S2V (P-3m1) by DFT-LDA → density of states within about 0.2 eV of the Fermi level 0.683 states/eV per atom, mean Fermi velocity 3.442 10⁵ m/s
CoHf2Mn(110) surface (P4/mmm), t_film = 8.8 Å by DFT-LDA (remark: doubtful) → density of states within about 0.2 eV of the Fermi level 1.249 states/eV per atom
Be2Cd3S4Te(100) surface (I-4m2), t_film = 7.7 Å by r2SCAN+D3(BJ) → ionization energy 4.55 eV
GeO16Si6Sn (C2/m) by DFT (PBEsol) → volume 8.6 Å³ per atom
ScTiN2 (R-3m), neutral Ti-on-Sc antisite, 28-atom cell, from the pure elements by PW91 (remark: doubtful: it includes the strain energy of another functional's geometry) → formation energy 0.40 eV
Ir7Sc4Si6 (Im-3m) by DFT (PBEsol) → density of states within about 0.4 eV of the Fermi level 0.425 states/eV per atom
Ba3CaO9Ru2 (P-3m1), neutral Ba vacancy defect (Vac_Ba) (site 1 of 2), 30 atoms per supercell by DFT (PBEsol) (remark: doubtful) → density of states within about 0.4 eV of the Fermi level 0.559 states/eV per atom
delafossite CoO2Pd(11-20) surface, t_film = 8.4 Å by DFT-LDA → work function 4.96 eV; vs measured: CoO2Pd (R-3m): work function 7.8 eV (single crystal, (0001) face, scanning tunnelling microscopy)
InN(11-20) surface, t_film = 3.5 Å by DFT (PBEsol) → ionization energy 5.54 eV
ClH2Sc(11-20) surface (P6/mmm), t_film = 3.6 Å by DFT (PBE) → electron affinity 4.07 eV
ordered Hf0.5Zr0.5N(110) surface (P4/mmm), t_film = 6.8 Å by DFT (PBEsol) → work function 2.32 eV
IIn, atomically thin sheet by DFT (PBE) → ionization energy 4.88 eV
TiNbCN (P4/mmm) by DFT (PBE) (remark: doubtful: it includes the strain energy of another functional's geometry) → formation energy -1.23 eV per atom
NiSiV(110) surface (F-43m), t_film = 7.7 Å by DFT (PBEsol) → work function 4.88 eV
ZnCdTe2 (P-4m2), Bi substituting for Cd, 25% Bi by DFT-LDA (remark: doubtful) → net spin moment of the cell 0.345 μB, largest spin moment on one atom 0.166 μB
diamond (C), substitutional Li atom (Li_C), on 1 of 54 sublattice sites by PET-OMat-S+D3(BJ) (machine-learned potential) → substitution energy 7.13 eV